We ran HSEsol on Ruddlesden–Popper Cs2SnI2Cl2 [I4/mmm] and found that its calculated least direct gap is 1.90 eV, its calculated band gap with spin-orbit coupling is 1.73 eV, its density is 4.07 g/cm³ and its energy above competing phases is -6 meV/atom. Experimentally, it has an optical gap of 2.62 eV.
When monoclinic barium calcium phosphide BaCaP6 [Cm] is calculated with HSE06, the calculated least direct gap is 0.32 eV.
We ran HSE06 on monoclinic Tl4Ge3Te8 [C2] and found that its calculated least direct gap is 0.69 eV.
We ran r²SCAN+U on Al3VO6 [C2] and found that its calculated least direct gap is 1.01 eV.
We ran HSEsol on B1 BaPo and found that its calculated least direct gap is 2.43 eV, its density is 6.43 g/cm³ and its energy above competing phases is -271 meV/atom. Measurements on BaPo (Fm-3m) find a density of 6.3 g/cm³ (halite type).
When Si2NH7 [P21] is calculated with HSE06, the calculated least direct gap is 5.89 eV.
We ran r²SCAN+U on triclinic manganese chromium titanium oxide MnCrTi2O6 [P1] and found that its calculated least direct gap is 0.66 eV.
We ran HSE06 on KOsF6 [R-3] and found that its calculated least direct gap is 3.80 eV.
We ran HSE06 on YCuMgS3 [Cmcm] and found that its calculated least direct gap is 2.31 eV, its density is 4.18 g/cm³ and its energy above competing phases is 63 meV/atom.
When Ba2SrY4O9 [R3c] is calculated with HSE06, the calculated least direct gap is 5.48 eV.
When cubic CsFeO2 is calculated with r²SCAN+U, the calculated least direct gap is 3.97 eV.
When KNiCrF6 [P2/m] is calculated with r²SCAN+U+rVV10, the calculated least direct gap is 2.10 eV.